Simulation summary

Within PBEsol, NaV2O5 (Pmmn) (remark: doubtful: the gap is so narrow that the bands may be crossed or inverted) is found to have a calculated band gap of 0.11 eV. When NaV2O5 (Pmmn) is measured, the optical gap is 0.9 eV (single crystal, 300 K, ellipsometry).

Within revPBE, Ta₂Nb₂ZrWN₆ (P6̄) is found to have a calculated band gap of 0.00 eV.

ordered Mg₀.₅Zn₀.₅O (R3̄m) ((0001) in-plane biaxial strain of -2%) was studied in WC, where its calculated band gap equals 2.47 eV. In experiments on Mg0.5Zn0.5O (alloy, P63mc), the band gap is 4.5 eV (film).

ordered ZnS₀.₅Te₀.₅ (P3m1) (-1.5% [11̄00] uniaxial strain) was studied in PBE, where its calculated band gap equals 0.22 eV. In the lab, unstrained ZnS0.5Te0.5 (alloy) shows a band gap of 2.36 eV.

Within LDA (VWN), Au4CuIn2Sn (Pmm2) is found to have a calculated band gap of 0.00 eV.

HfZr₂TiO₈ (Pm) ((001) in-plane biaxial strain of +3%) was studied in WC, where its calculated band gap equals 3.18 eV.

Within HSE06@PBE, HfWO₅ (C2) is found to have a calculated band gap of 4.27 eV.

ordered Hf₀.₅Zr₀.₅Cl₄ (P2) ((001) in-plane biaxial strain of -0.75%) was studied in PBE+D3(BJ), where its calculated band gap equals 3.60 eV.

ZnHF (F-43m) was studied in PW91, where its calculated band gap equals 2.11 eV.

Within HSE06, Pb₄SnSe₅ (I4/mmm) (+2% biaxial strain parallel to (001), zero out-of-plane strain) is found to have a calculated band gap of 0.62 eV.

ZrSi₂N₄ (R3m) was studied in HSE06, where its calculated band gap equals 3.33 eV.

SnGeSb2Te5 (R3m) was studied in HSE03, where its calculated band gap equals 0.21 eV.

KCrAs₂S₇ (C2) ((001) in-plane biaxial strain of +2.4%) was studied in HSE06, where its calculated band gap equals 1.98 eV.

Al₂NP (R3m) ((0001) in-plane biaxial strain of +1.2%) was studied in PBEsol, where its calculated band gap equals 0.00 eV.

A two-dimensional structure of NbMoSe₄ (biaxial strain ε∥ = -0.8%) was studied in GFN1-xTB (tight binding), where its calculated band gap equals 0.00 eV.

Within HSE06@PBE, In2GaAl3P6 (Cm) (-2% uniaxial strain along [010]) is found to have a calculated band gap of 1.92 eV.